DFT results

- GaAl3N4 (P-4m2): PBEsol volume per atom 10.7 A^3/atom
- Ti$_{3}$Co$_{6}$NiPt$_{2}$ (C2/m): MACE-MPA-0 (machine-learned potential) volume per atom 12.6 A^3/atom
- IrPt$_{2}$Pd (P4/mmm): r2SCAN volume per atom 14.9 A^3/atom
- ZnAl$_{2}$TiO$_{6}$ (R3): r2SCAN mean high-frequency relative permittivity 4.250, n$_{∞}$ (orientational average) 2.062, optical birefringence (extraordinary minus ordinary) -0.088
- Lu2Mn3Fe (R-3m): r2SCAN (remark: doubtful) lowest zone-center optical phonon frequency (negative if imaginary) -80.22 cm⁻¹
- In$_{2}$Al$_{3}$PAs$_{4}$ (I$\bar{4}$m2), +2.4% shear strain between [001] and [100]: r2SCAN ε$_{s}$ 11.7
- CdTlAsSe (R3m): LDA (remark: without LO-TO splitting) highest optical phonon frequency at Γ 203 cm⁻¹
- In$_{4}$As$_{3}$Sb (R3m), -1.5% biaxial strain in the (0001) plane, other dimensions held: PBEsol0 calculated min. direct gap 0.306 eV
- ScRhPtZn (F$\bar{4}$3m): PET-OMat-S (machine-learned potential) enthalpy of formation -0.87 eV/atom
- C2F6S (P21/m), at 2 GPa: r2SCAN+D3(BJ) longest F bond length in the first coordination shell 1.567 angstrom, ΔV/V -11.54 %
- hcp elemental ruthenium, +3% uniaxial strain along [0001]: HSE06 (remark: without LO-TO splitting) highest optical phonon frequency at Γ 223 cm⁻¹
- SnBi$_{4}$Se$_{7}$ (P$\bar{3}$m1): vdW-DF-cx c$_{33}$ 64.03 GPa, c$_{44}$ 40.56 GPa, Poisson's ratio (Hill) 0.258
- Ni$_{3}$NCl$_{2}$I (Pm): r2SCAN (remark: doubtful) lowest zone-center optical phonon frequency (negative if imaginary) 63.28 cm⁻¹
- HgMg3S2Se2 (Pmm2): PET-OMat-S (machine-learned potential) enthalpy of formation -1.03 eV/atom
- CrAu5 (Cmmm), on the lattice of WAu5: BLYP electronic DOS in a window of about ±0.2 eV centered on the Fermi energy 0.383 states/eV per atom, spin polarisation in the vicinity of the Fermi level -0.20 %, maximum local spin moment 3.598 μ_B
- CdZnTe$_{2}$ (R3m), +4.5% shear strain between [1-100] and [0001]: TASK calculated band-gap energy 1.95 eV
- Cr$_{3}$Mo$_{2}$WB$_{6}$ (C2): r2SCAN electronic DOS in a window of about ±0.4 eV centered on the Fermi energy 0.535 states/eV per atom
- Rh$_{2}$PtCu$_{3}$ (Amm2), +6.75% shear strain between [100] and [010]: optB88-vdW electronic DOS in a window of about ±0.2 eV centered on the Fermi energy 1.188 states/eV per atom, energy relative to the unstrained structure 17.00 meV per atom, shearing stress 6.039 GPa
- AsSeCl (P3m1): PBEsol+D3+SOC hole eff. mass (directional harmonic avg.) 0.629 m_e
- BaLa$_{2}$O$_{4}$ (Cmcm): GW (G0W0 from r2SCAN) calculated band-gap energy 4.02 eV
- ZrTiNi$_{4}$Si$_{4}$ (Cmmm): SCAN volume per atom 13.0 A^3/atom
- CaYCuSe3 (Cmcm): optPBE-vdW electron band mass 0.81 m_e
- PdPtSn$_{2}$S$_{8}$ (P$\bar{1}$), +2.4% biaxial strain in the (100) plane: rVV10 lowest zone-center optical phonon frequency (negative if imaginary) 69.06 cm⁻¹
- GeBi2Se4 (R-3m): LDA volume per atom 25.5 A^3/atom
- TaNb3CN3 (P4mm): PET-OMat-S (machine-learned potential) polycrystalline shear modulus in the Voigt-Reuss-Hill approximation 119.2 GPa, isotropic Young's modulus in the Voigt–Reuss–Hill (VRH) scheme 315.5 GPa, c$_{11}$ 495.6 GPa, c$_{12}$ 282.0 GPa, c$_{13}$ 164.6 GPa, c$_{33}$ 487.5 GPa
- LaZnSi (I$\bar{4}$m2): PBEsol c$_{33}$ 181.7 GPa, c$_{44}$ 61.69 GPa, Drude ħω_p (rms average over x, y and z) 2.903 eV, ω$_{p}$ (basal plane) 2.762 eV, Drude plasma frequency for light polarized along c 3.167 eV, direction-averaged ρλ 22.05 10⁻¹⁶ Ω m²
- Ru3Al5 (Pmm2): PET-MAD-S 1.6 (machine-learned potential) enthalpy of formation -0.44 eV/atom
- HgIn4As4Se (R3m): HISS electron band mass 0.04 m_e
- Ag$_{2}$Zn$_{2}$AlGaTe$_{6}$ (P1), at 3 GPa: r2SCAN lowest zone-center optical phonon frequency (negative if imaginary) 27.59 cm⁻¹
- BaSr$_{2}$Pb$_{3}$S$_{6}$ (C2/m): MS0 (remark: doubtful: it includes the strain energy of another functional's geometry) enthalpy of formation -1.41 eV/atom
- L12 Ni$_{3}$Co (Pm$\bar{3}$m): PBEsol+SOC magnetic moment per atom 0.91 μB/atom; vs measured: Ni3Co (alloy, Fm-3m): saturation moment per atom = 0.9625 μB (magnetic induction)
- HfNiBi (F$\bar{4}$3m), +3% biaxial strain in the (110) plane, other dimensions held: HSE06 electronic DOS in a window of about ±0.2 eV centered on the Fermi energy 0.464 states/eV per atom, average v$_{F}$ 6.220 10⁵ m/s, energy relative to the unstrained structure 26.30 meV per atom, mean biaxial stress (tension positive) 6.674 GPa